DFT results

We ran HSE06 hybrid DFT on aluminum at the gallium position (4-fold site) in tetragonal Ba-Au-Ga compound BaAu2Ga2 [P4/nmm, #129] (1 in 16) and found that its ΔE_sub is -0.04 eV.

When germanium at the gallium position (site 2 of 2) in tetragonal Ga3AlP4 (gallium aluminum phosphide) [I-42m, #121] (1 in 15) is calculated with WC (remark: doubtful: it includes the strain energy of another functional's geometry), the ΔE_sub is 1.55 eV.

We ran r²SCAN+D3(BJ) on sodium at the antimony position (3-fold site) in orthorhombic antimony trisulfide (1 in 16) and found that its ΔE_sub is -0.05 eV.

When a 2D sheet of monoclinic SnPtSe4 (tin platinum selenide) [C2/m, #12] (3 layers) is calculated with optB88-vdW, the ionization potential is 5.55 eV.

When the (001) surface plane of cubic SrCuGe (strontium copper germanide) [P213, #198] (6.5 Å film) is calculated with DFT (PBEsol), the mean nearest-neighbor separation is 2.513 Å, the vertical distance between the film's topmost and bottommost nuclei is 4.846 Å and the shortest nearest-neighbor distance is 2.272 Å.

When the (110) surface plane of tetragonal Fe-Pt-Ni compound Fe4Pt3Ni [P4/mmm, #123] (5.6 Å film) is calculated with PET-OMat-S (machine-learned potential), the surface energy γ is 2.21 J/m2.

We ran r2SCAN meta-GGA on the (100) surface plane of tetragonal Ta-Nb compound TaNb8 [I4/mmm, #139] (4.9 Å film) and found that its surface energy γ is 2.34 J/m2.

Measurements on SmN (Fm-3m) find a volume of 15.89 Å³/atom (diffraction). We ran r2SCAN meta-GGA on SmN [Fm-3m] and found that its atomic volume is 16.1 Å3/atom.

Measurements on undoped CdO (Fm-3m) find an optical gap of 2.5 eV (direct). We ran LAK on a neutral cadmium vacancy defect in tetragonal cadmium oxide (CdO) [I4/m, #87] (24-atom cell) (remark: doubtful) and found that its calculated maximum gap around the Fermi energy is 0.397 eV.

Experiment gives Rb2MnF5 (P4/mmm) an ordered moment of 3.3 μB (for Mn, neutron powder diffraction). When Rb2MnF5 [P4/mmm] is calculated with WC, the maximum local spin moment is 3.281 μB.

We ran PET-OMat-S (machine-learned potential) on the (110) surface plane of tetragonal Sr-Ca compound Sr8Ca [I4/mmm, #139] (17.6 Å film) and found that its surface energy γ is 0.30 J/m2.

We ran PBEsol+D3 on silver at the cadmium position in orthorhombic Cd2Zn3O5 (cadmium zinc oxide) [Imm2, #44] (1 in 6) and found that its cell spin magnetic moment is 1 μB and its maximum local spin moment is 0.293 μB.

When tetragonal Mg-Au-Al compound MgAu2Al [I4/mmm, #139] is calculated with optPBE-vdW, the electronic DOS in a window of about ±0.4 eV centered on the Fermi energy is 0.290 states/eV per atom.

When orthorhombic Ti-Ta-Mo compound Ti3TaMo8 [Immm, #71] is calculated with SG4, the electronic DOS in a window of about ±0.4 eV centered on the Fermi energy is 0.761 states/eV per atom.

We ran DFT-LDA on the (10-10) surface plane of trigonal indium(I) sulfide (In2S) [P31m, #157] (22.8 Å film) (remark: doubtful: it includes the strain energy of another functional's geometry) and found that its surface energy γ is 0.50 J/m2.

We ran DFT (PBEsol) on niobium at the scandium position (14-fold site) in orthorhombic Mg-Sc compound Mg5Sc3 [Cmmm, #65] (1 in 12) and found that its ΔE_sub is 1.31 eV.